Computed values

formula, symmetry, system, measured, theory, remark, result
NaLaZr2O6, I-42m, "+2% biaxial strain in the (001) plane, other dimensions held", -, PET-MAD-S 1.6+D3(BJ) (machine-learned potential), -, energy relative to the unstrained structure 11.11 meV per atom; mean biaxial stress (tension positive) 6.334 GPa
BAl3Sb4, "Pmm2, #25", 3 GPa, -, r2SCAN meta-GGA, -, theoretical bandgap energy 0.0 eV
SnS2, -, "freestanding sheet, in-plane strain: +1.5%, biaxial", -, GGA-PBEsol, without LO-TO splitting, highest phonon wavenumber at q = 0 (without LO–TO splitting) 346 cm^-1
CdI2-type MgI2, -, (0001) in-plane biaxial strain of +0.8%, -, rVV10, -, theoretical bandgap energy 3.1 eV
NbTiBa2Te6, "P-3m1, #164", -, -, revPBE, doubtful: it includes the strain energy of another functional's geometry, enthalpy of formation -0.9 eV/atom
AlCuAgPt, "Pmmm, #47", 9 GPa, -, WC, -, density of states within about 0.2 eV of the Fermi energy 0.365 states/eV per atom
Lu, "P6_3/mmc, #194", -, volume = 29.69 Å³/atom (diffraction), GGA-PBE, -, atomic volume 29 Å^3/atom
Ge2Si, "P3m1, #156", -, -, PBE0, -, theoretical bandgap energy 1.5 eV
Sn3Ge5, "Pm, #6", +4.5% shear deformation between [100] and [010], -, GFN1-xTB (tight binding), -, energy relative to the unstrained structure 4.076 meV per atom; shear stress τ 1.111 GPa
SrAl2SnO6, I-42m, -, -, r2SCAN meta-GGA, -, wavenumber of the lowest-lying optical phonon at the Brillouin zone centre (negative if imaginary) -223.2 cm^-1
MnP-type NiSi, -, +1.12% shear deformation between [100] and [010], -, GGA-PBEsol, -, density of states within about 0.2 eV of the Fermi energy 0.286 states/eV per atom
Hf2InKO6, "P4/mmm, #123", -, -, SevenNet-0 (machine-learned potential), without LO-TO splitting, highest phonon wavenumber at q = 0 (without LO–TO splitting) 736 cm^-1
HfO2, "Pca2_1, #29", (001) in-plane biaxial strain of +2.4%, -, SevenNet-l3i5 (machine-learned potential), -, energy relative to the unstrained structure 15.94 meV per atom; mean biaxial stress (tension positive) 8.324 GPa
Co2ThGe2, "P4/nmm, #129", ferromagnetic order, -, r2SCAN meta-GGA, doubtful, atomic volume 16 Å^3/atom
TiSSe, -, sheet, -, vdW-DF-C09, doubtful, electron affinity χ 5.9 eV
CoSbO4, I-4m2, -1.6% biaxial strain in the (100) plane, -, GGA-PBEsol, -, atomic volume 12 Å^3/atom
Zn3CaO4, "Fmm2, #42", I-4 ordered phase, -, mBJ, -, theoretical bandgap energy 3.3 eV
YAlN2, R-3m, -, -, DFT-LDA, -, atomic volume 11 Å^3/atom
VMoS4, -, freestanding sheet, -, GGA-PBEsol, -, WF 6.0 eV
HgCuAgI4, "P222, #16", -, -, GGA-PBE, -, atomic volume 38 Å^3/atom
AcCl3, P63/m, on the lattice of AcBr3, -, GGA-PBEsol, -, wavenumber of the lowest-lying optical phonon at the Brillouin zone centre (negative if imaginary) 54.50 cm^-1; one-third of the trace of the high-frequency dielectric tensor 3.209; long-wavelength refractive index n∞ averaged over polarisation directions 1.791; refractive index difference ne − no 0.094
CdSiSe2, P-6m2, -2% uniaxial strain along [0001], -, rev-vdW-DF2, -, mean transverse strain ε_trans 0.729 %
W2NbTaC4, "P2/m, #10", (100) in-plane biaxial strain of -1%, -, r2SCAN meta-GGA, -, atomic volume 11 Å^3/atom
RuTiBa2O6, "P4/mmm, #123", (001) in-plane biaxial strain of -3%, -, GGA-PBEsol, -, atomic volume 12 Å^3/atom